Simulation summary

We ran DFT (PBEsol) on scheelite-type PbMoO4 and found that its ion-clamped dielectric constant is 5.47.
As measured, CuGaS2 (I-42d) has a bulk modulus of 96 GPa. When chalcopyrite CuGaS2 is calculated with rVV10, the B0 is 74 GPa.
We ran DFT-LDA on K3Mo10O30 (space group C2/m) and found that its net magnetic moment μ is 0.00 μB per atom.
Experiment gives LaC2 (I4/mmm) a = 3.95, c = 6.585 Å (body-centred tetragonal). When tetragonal LaC2 (space group I4/mmm) is calculated with hybrid DFT (HSE06), the a-axis length is 3.935 Å and the c lattice constant is 6.559 Å.
Measurements on CdSb (Pbca) find a volume of 28.46 Å³/atom (diffraction). We ran RPBE on CdSb (space group Pbca) and found that its mean atomic volume is 31.6 Å^3/atom.
Experimentally, CaO (Fm-3m) has a band gap of 6.9 eV (direct, from optical data). When rock-salt CaO (space group Fm-3m) (on the r2SCAN structure) is calculated with LAK, the calculated band gap is 4.35 eV.
As measured, LiCl (Fm-3m) has a Debye temperature of 422 K (calorimetric, limit T to 0 K). We ran r2SCANh on rock-salt LiCl (space group Fm-3m) and found that its Debye temperature is 435 K.
Measurements on CsI (Pm-3m) find a bulk modulus of 11.9 GPa (B2 (CsCl-type)). When B2 CsI is calculated with PBE0, the B0 is 10 GPa.
Measurements on CuI (F-43m) find a highest zone-centre phonon of 133 cm⁻¹ (single crystal, 80 K, Raman). When γ-CuI (space group F-43m) is calculated with AM05 (remark: without LO-TO splitting), the highest optical phonon frequency at Γ is 137 cm⁻¹.
We ran PBEsol with its own U and V on La4Cu6MnS10 (space group P-1) (on the r2SCAN structure) and found that its Mn spin moment is 4.47 μ_B.
We ran vdW-DF-cx on natrotantite (Na2Ta4O11) and found that its enthalpy of formation is -2.84 eV/atom.
Experiment gives CaBr2 (Pnnm) a formation enthalpy of -682.8 kJ/mol, or -2.359 eV/atom. When orthorhombic CaBr2 is calculated with vdW-DF2, the enthalpy of formation is -2.20 eV/atom.
Measurements on TeI4 (phase not stated) find a formation enthalpy of -35.9 kJ/mol (298.15 K, heat of solution). When TeI4 (space group I41/amd) is calculated with revPBE+D3, the enthalpy of formation is -0.09 eV/atom.
Experimentally, ZrCo (Pm-3m) has a formation enthalpy of -71.6 kJ/mol, or -0.371 eV/atom (298 K, direct synthesis calorimetry). When CsCl-type ZrCo is calculated with PBE+D3, the enthalpy of formation is -0.32 eV/atom.
When dysprosium gallium garnet (Dy3Ga5O12) is calculated with RPBE, the ion-clamped dielectric constant is 4.18.
As measured, TiCoSb (F-43m) has a = 5.883 Å (C1b half-Heusler, X-ray powder diffraction). When half-Heusler TiCoSb is calculated with r2SCAN0, the a-axis length is 5.943 Å.
When mixed-valence perovskite CsAuBr3 is calculated with PBE0, the enthalpy of formation is -0.99 eV/atom.
When β-pyrochlore RbOs2O6 is calculated with DFT (PBEsol), the Os spin moment is 0.00 μ_B.
Experiment gives BaB6 (Pm-3m) a formation enthalpy of -79.6 kcal/mol (298 K). We ran optB86b-vdW on BaB6 (space group Pm-3m) and found that its enthalpy of formation is -0.47 eV/atom.
When AgVO2(IO3)2 (space group Pccn) is calculated with r2SCAN+D4, the mean atomic volume is 13.6 Å^3/atom.
Measurements on InTaO4 (P2/c) find a bulk modulus of 179 GPa (powder, X-ray diffraction under pressure). When wolframite InTaO4 (space group P2/c) is calculated with DFT (PBE), the B0 is 168 GPa.
When K3YF6 (space group P21/c) is calculated with DFT (r2SCAN) (remark: the highest polar mode's), the zone-center TO phonon frequency is 414 cm⁻¹.
When CePO4 (space group P21/c) is calculated with revPBE+D3, the net magnetic moment μ is 0.17 μB per atom.
We ran optB86b-vdW on type-I clathrate K4Si23 and found that its enthalpy of formation is -0.05 eV/atom.
When BaCuTeF (space group P4/nmm) is calculated with AM05, the mean atomic volume is 22.3 Å^3/atom.
As measured, In (I4/mmm) has a volume of 25.49 Å³/atom (diffraction). We ran MS2 on body-centered tetragonal In and found that its mean atomic volume is 25.5 Å^3/atom.
In experiments on SnO2 (P42/mnm), the formation enthalpy is -138.8 kcal/mol (rutile). When rutile SnO2 is calculated with optB88-vdW, the enthalpy of formation is -1.84 eV/atom.
Experimentally, MoPt (Pmma) has a = 4.475, b = 2.729, c = 4.914 Å (on the paper's own axes). We ran AM05 on MoPt (space group Pmma) and found that its a-axis length is 4.446 Å, its cell length b is 2.713 Å and its c lattice constant is 4.903 Å.
We ran DFT-LDA on KB3O5 (space group P21/c) and found that its a-axis length is 9.095 Å, its cell length b is 6.584 Å, its c lattice constant is 20.803 Å and its interaxial angle β is 94.58 degrees.
As measured, MgO (Fm-3m) has a band gap of 7.8 eV (rock-salt, approximate). We ran G0W0@r2SCAN on MgO (space group Fm-3m) (on the r2SCAN structure) and found that its calculated lowest direct bandgap is 8.12 eV.
Experimentally, ZrB2 (P6/mmm) has a = 3.167, c = 3.531 Å (AlB2-type hexagonal (C32), ceramic, X-ray diffraction). When AlB2-type ZrB2 is calculated with r2SCAN+D3, the a-axis length is 3.156 Å and the c lattice constant is 3.534 Å.
When Ba2YInSe5 (Cmc21) is measured, the band gap is 2.31 eV (powder, diffuse reflectance). When Ba2YInSe5 (space group Cmc21) (on the r2SCAN+rVV10 structure) is calculated with G0W0@r2SCAN, plus r2SCAN's shift by spin-orbit coupling, the calculated band gap is 2.42 eV.